We ran r2SCAN+rVV10 on rhombohedral FeBiO3 (R3c, #161) and found that its cohesive energy (Ec) is 4.75 eV atom⁻¹.
Experiment gives YN (Fm-3m) a band gap of 1.5 eV. We ran G0W0 from r2SCAN on rocksalt YN (Fm-3m, #225) (on the r2SCAN structure) and found that its calculated Eg is 1.17 eV.
In experiments on Au2Ho (I4/mmm), the volume is 20.15 Å³/atom (diffraction). When Au2Ho (I4/mmm, #139) is calculated with r2SCAN0, the cell volume per atom is 20.3 Å^3/atom.
Experiment gives YNiC2 (Cm) a Debye temperature of 620 K (polycrystal, calorimetric, relaxation calorimetry). When YNiC2 (Amm2) is calculated with r2SCANh, the Debye temperature θD is 617 K.
As measured, NaF (Fm-3m) has a zone-centre TO phonon of 244 cm⁻¹ (cubic). When rocksalt NaF (Fm-3m, #225) is calculated with r2SCANh, the TO(Γ) frequency is 264 1/cm.
Measurements on Ag2GeS3 (Cmc21) find a formation enthalpy of -198 kJ/mol, or -0.342 eV/atom (298 K, EMF). When Ag2GeS3 (Cmc21, #36) is calculated with RPBE, the E_form is -0.20 eV atom⁻¹.
We ran DFT-r2SCAN on Cs2Sb (Pnma, #62) and found that its E_form is -0.58 eV atom⁻¹.
We ran BLYP on Rh3Hf (Pm-3m, #221) and found that its magnetization M is 0.00 μB per atom.
We ran revPBE on Sn2Mn (I4/mcm, #140) (remark: in its own antiferromagnetic order) and found that its magnetization M is 0.00 μB per atom.
We ran PBE0 on Cr2GeC MAX phase (P63/mmc) and found that its site-resolved spin magnetic moment of Cr is 2.37 μ_B.
In the lab, CrK2O4 (Pnma) shows a volume of 16.84 Å³/atom (diffraction). When beta-CrK2O4 is calculated with r2SCAN0, the cell volume per atom is 16.3 Å^3/atom.
When AlAs (F-43m) is measured, the volume is 22.67 Å³/atom (diffraction). We ran r2SCAN0 on AlAs and found that its cell volume per atom is 22.6 Å^3/atom.